First-principles data

With r2SCAN meta-GGA, we obtain for MnGe2 (space group I4/mcm) a mass density of 7.29 g/cm3, a decomposition energy (negative if stable) of 172 meV atom⁻¹, a cohesive energy (E_coh) of 3.59 eV/atom and a DOS at E_F of 0.46 per eV per atom.
Calculations on cubic O3Sc2 with HSE06 hybrid DFT yield a computed direct band gap of 5.69 eV. Experiment gives it a band gap of 6.0 eV (approximate).
Calculations on AlBBaF2O3 (space group #176) with r2SCAN meta-GGA yield a heat of formation of -3.45 eV/atom.
With r2SCAN meta-GGA, we obtain for Ruddlesden-Popper Ba2O4Sn (space group #139) an ε_∞ (r2SCAN) of 3.99.
Calculations on Hf2N3Y (space group #164) (compare: mixture) with RPBE yield a V_RPBE of 12.81 Å³ per atom and a formation energy computed using the RPBE functional of -1.523 eV/atom.
Calculations on pyrochlore Mn2O7Y2 with HSE06 hybrid DFT yield a magnetic moment per atom of 0.55 μB per atom. When it is measured, the saturation moment per atom is 0.4818 μB (powder, 5 K, magnetization versus field).
With r2SCAN meta-GGA, we obtain for ordered InAs0.25P0.75 (space group #121) a magnetic moment per atom of 0.00 μB per atom.
Calculations on N2SrZn2 (space group #164) with r2SCAN meta-GGA yield a computed band gap of 0.94 eV. As measured, it has a band gap of 1.6 eV (powder).
With r2SCAN meta-GGA, we obtain for the (20-23) surface of ScAuGe (space group P63mc) a surface energy γ of 1.35 J/m2.
With r2SCAN meta-GGA, we obtain for Ca2O8Ti3 (space group #12) a heat of formation of -3.43 eV/atom.
With r2SCAN meta-GGA, we obtain for the (101) surface of YS2 (space group P21/c) a surface energy γ of 0.73 J/m2.
Calculations on AlHfZn (space group #74) with r2SCAN meta-GGA (remark: the magnetic order is undecided) yield a magnetic moment per atom of 0.00 μB per atom.